[r²SCAN] η-AuSn4 (Ccce): heat of formation = 0.02 eV atom⁻¹ [experiment: AuSn4 (Aea2): formation enthalpy = -39.5 kJ/mol (by solution calorimetry)]
[PET-OMAD-S (machine-learned potential)] rhombohedral Hf₂Zr₃N₅ (hafnium zirconium nitride) (R3̄m): heat of formation = -1.97 eV atom⁻¹
[GGA-PBEsol] orthorhombic KScPb₂O₆ (potassium scandium lead oxide) (Amm2): heat of formation = -1.45 eV atom⁻¹
[PET-OMat-S (machine-learned potential)] MnPt3 (P4/mmm) (remark: not the ground state): heat of formation = -0.37 eV atom⁻¹
[PET-OMat-S (machine-learned potential)] trigonal KPtS₆I (P3̄1c): heat of formation = 0.08 eV atom⁻¹
[DFT-LDA] Mo2Ru2CP3 (P3m1) (remark: doubtful: it includes the strain energy of another functional's geometry): heat of formation = -0.23 eV atom⁻¹
[PET-OMAD-S (machine-learned potential)] tetragonal Cd₅Ge₃H (I4/mcm): heat of formation = 0.22 eV atom⁻¹
[GGA-PBEsol] orthorhombic AuGaGeTe₄ (Aem2) (remark: doubtful: it includes the strain energy of another functional's geometry): heat of formation = 0.01 eV atom⁻¹
[GGA-PBE] Al3NbO7 (Cmmm): heat of formation = -2.29 eV atom⁻¹
[GGA-PBE] rhombohedral TmFe₆Au₃Al intermetallic (R3̄c): heat of formation = 0.09 eV atom⁻¹
[DFT-LDA] Sn2Ge2SSe3 (Pm) (remark: doubtful: it includes the strain energy of another functional's geometry): heat of formation = -0.33 eV atom⁻¹
[GGA-PBE] tetragonal InBSb₂ (P4̄m2): heat of formation = 0.39 eV atom⁻¹
[DFT-LDA] monoclinic VPtTe₄ (vanadium platinum telluride) (P2/m) (remark: doubtful: it includes the strain energy of another functional's geometry): heat of formation = -0.26 eV atom⁻¹
[DFT-LDA] trigonal Ge₂ScInS₅ (P3m1): heat of formation = -0.89 eV atom⁻¹
[DFT-LDA] Sc₂ZnO₄ spinel (remark: doubtful: it includes the strain energy of another functional's geometry): heat of formation = -3.23 eV atom⁻¹
[SevenNet-l3i5+D3(BJ) (machine-learned potential)] Zn2HfGeO6 (R3): heat of formation = -2.13 eV atom⁻¹